Calculated properties

r2SCAN meta-GGA gives tetragonal C2Mn2V3 (No. 139) a shear modulus of 125 GPa and a Young's modulus of 301 GPa.
r²SCAN+rVV10 predicts that orthorhombic B4MgO7 (No. 31) has a shear modulus of 114 GPa and a Young's modulus of 255 GPa.
r2SCAN meta-GGA gives tetragonal AlAs5Ga4 (No. 82) a shear modulus of 47 GPa and a Young's modulus of 116 GPa.
r2SCAN meta-GGA predicts that orthorhombic Cu8O11 (No. 43) has a shear modulus of 52 GPa and a Young's modulus of 136 GPa.
r2SCAN meta-GGA gives tetragonal H10Y7Zn2 (No. 139) a shear modulus of 51 GPa and a Young's modulus of 125 GPa.
r2SCAN meta-GGA gives tetragonal BeN2Si (No. 115) a shear modulus of 193.9 GPa and a Young's modulus of 461 GPa.
r2SCAN meta-GGA predicts that tetragonal Ga2Hf2NbTi (No. 131) has a shear modulus of 63 GPa and a Young's modulus of 164 GPa.
r²SCAN+rVV10 predicts that B1 AgBr has a shear modulus of 11 GPa and a Young's modulus of 30 GPa. Experimentally, it has a shear modulus of 8.8 GPa and a Young's modulus of 25.3 GPa.
DFT (PBEsol) gives tetragonal Be3CoO (No. 115) a shear modulus of 113 GPa and a Young's modulus of 281 GPa.
r²SCAN+rVV10 gives ε-GaSe a shear modulus of 20 GPa and a Young's modulus of 49 GPa.
r2SCAN meta-GGA gives Co2Pd5TlAs2 (I4/mmm) a shear modulus of 50 GPa and a Young's modulus of 133 GPa.
r²SCAN+rVV10 predicts that HgIn2Te3I2 (C2) has a shear modulus of 9 GPa and a Young's modulus of 24 GPa.
r²SCAN+U gives CuBe4O5 (P42/mmc) a shear modulus of 101 GPa and a Young's modulus of 261 GPa.
r2SCAN meta-GGA gives tetragonal B2CrMo2 (No. 127) a shear modulus of 199 GPa and a Young's modulus of 484 GPa.
r2SCAN meta-GGA predicts that tetragonal Li2MnN2 (No. 137) has a shear modulus of 49 GPa and a Young's modulus of 127 GPa.
r2SCAN meta-GGA predicts that BaLa2MoO6 (P21) has a shear modulus of 47 GPa and a Young's modulus of 127 GPa.
r2SCAN meta-GGA predicts that tetragonal Al4PdPt (No. 123) has a shear modulus of 41 GPa and a Young's modulus of 112 GPa.
r2SCAN meta-GGA predicts that CuMnTeS (P3m1) has a shear modulus of 11 GPa and a Young's modulus of 30 GPa.
r2SCAN meta-GGA predicts that tetragonal CrN2Sr (No. 122) has a shear modulus of 34 GPa and a Young's modulus of 93 GPa.
r2SCAN meta-GGA gives Cu3MnGa2Se6 (Fdd2) a shear modulus of 24 GPa and a Young's modulus of 65 GPa.
r2SCAN meta-GGA gives tetragonal Ge2Ni2Sc (No. 139) a shear modulus of 45 GPa and a Young's modulus of 120 GPa.
r2SCAN meta-GGA gives Cd2Ti4N3 (P-3m1) a shear modulus of 79.6 GPa and a Young's modulus of 204 GPa.
r²SCAN+U gives tetragonal B2Cu2O6Sr (No. 121) a shear modulus of 34 GPa and a Young's modulus of 90 GPa.
r2SCAN meta-GGA gives Cr3C2 (Pnma) (no spin) a shear modulus of 185 GPa and a Young's modulus of 471 GPa. When Cr3C2 (Pnma) is measured, the shear modulus is 182 GPa (polycrystal, ultrasonic interferometry). When Cr3C2 (orthorhombic, Pnma) is measured, the Young's modulus is 380 GPa.
r2SCAN meta-GGA predicts that triclinic Hg2O2Rb (No. 2) has a shear modulus of 10 GPa and a Young's modulus of 27 GPa.
r²SCAN+U predicts that cubic CoFe4O8Zn (No. 216) has a shear modulus of 74 GPa and a Young's modulus of 195 GPa. When Co0.5Zn0.5Fe2O4 (alloy, Fd-3m) is measured, the Young's modulus is 164 GPa (polycrystal, sintered, measured density 5.19 g/cm3).
r2SCAN meta-GGA predicts that monoclinic B3Fe (No. 11) has a shear modulus of 230 GPa and a Young's modulus of 543 GPa.
r2SCAN meta-GGA predicts that orthorhombic Ni5P3Sr (No. 63) has a shear modulus of 77 GPa and a Young's modulus of 198 GPa.
r2SCAN meta-GGA predicts that tetragonal Co2CuFe (No. 129) has a shear modulus of 94 GPa and a Young's modulus of 240 GPa.
r²SCAN+U predicts that monoclinic GaO4V2 (No. 15) has a shear modulus of 78 GPa and a Young's modulus of 205 GPa.
r2SCAN meta-GGA gives monoclinic Ba2Cu5O10 (No. 10) a shear modulus of 17 GPa and a Young's modulus of 46 GPa.
r²SCAN+rVV10 predicts that MgSO3·5H2O (P1) has a shear modulus of 12 GPa and a Young's modulus of 32 GPa.